Formula	Symmetry	Case	Theory	Remark	Highest phonon wavenumber at q = 0 (without LO–TO splitting) [1/cm]	measured
trigonal Lu3GeS2	P-3m1, #164	-	PET-OMAD-S (machine-learned potential)	without LO-TO splitting	274	-
orthorhombic SnPb2SiO8	Cmmm, #65	-	r2SCAN	without LO-TO splitting	744	-
tetragonal Pd4Se	P-421c, #114	-	HSE06	without LO-TO splitting	224	-
tetragonal Ti2ZrVGe2	P-4m2, #115	-1% (001) biaxial strain	PBEsol	without LO-TO splitting	327	-
orthorhombic RhGaS	Pmn21, #31	+2% uniaxial strain parallel to [010]	r2SCAN	without LO-TO splitting	392	-
MgNbVO2F8	Cm	-	r²SCAN+D3(BJ)	without LO-TO splitting	1123	-
tetragonal BaCaSr4In2O2	I4/mmm, #139	-	PBEsol	without LO-TO splitting	302	-
rhombohedral Ga2Al5P4Sb3	R3m, #160	+4.5% (11-20) biaxial strain	r2SCAN	without LO-TO splitting	411	-
rhombohedral RbIF6	R-3m, #166	-	r2SCAN	without LO-TO splitting	571	-
tetragonal SrCuTeF	P4/nmm, #129	+1.2% uniaxial strain parallel to [100]	r2SCAN	without LO-TO splitting	270	-
hexagonal Zr2PtPdGa2	P-6m2, #187	-	PET-OMAD-S (machine-learned potential)	without LO-TO splitting	238	-
VZn2Al	P4/mmm	on the lattice of NbZn2Al	PET-OMAD-S (machine-learned potential)	without LO-TO splitting	290	-
orthorhombic InGa3As4	Pmm2, #25	+1% equibiaxial strain in (010), other strain components zero	PET-OMAD-S (machine-learned potential)	without LO-TO splitting	248	-
tetragonal YVO4 (yttrium orthovanadate)	I41/amd, #141	-	HSE06	without LO-TO splitting	938	highest zone-centre phonon 891.1 cm⁻¹ (Raman)
LaPd2In	R-3m	-	HISS	without LO-TO splitting	168	-
AgTaO3	C2/m	-0.8% biaxial strain in the (010) plane	r2SCAN	without LO-TO splitting	932	-
tetragonal LaAg2Al2	I4/mmm, #139	6 GPa	HSE06	without LO-TO splitting	381	-
rhombohedral Zr3N2	R-3m, #166	4.5 GPa	PBEsol	without LO-TO splitting	511	-
rhombohedral BeZn4Te5	R3m, #160	-	r2SCAN	without LO-TO splitting	464	-
BaBiO2Br	I4mm	-	r2SCAN	without LO-TO splitting	418	-
tetragonal FrRbK2OI2	I4mm, #107	-	PET-MAD-S 1.6 (machine-learned potential)	without LO-TO splitting	259	-
triclinic Ga2Si4O11	P-1, #2	-	HSE06+D3(BJ)	without LO-TO splitting	1126	-
tetragonal HgCu4	I4/m, #87	-2% uniaxial strain parallel to [110]	PET-OMat-S (machine-learned potential)	without LO-TO splitting	188	-
cubic ScNiAs	F-43m, #216	-	PET-OMat-S (machine-learned potential)	without LO-TO splitting	263	-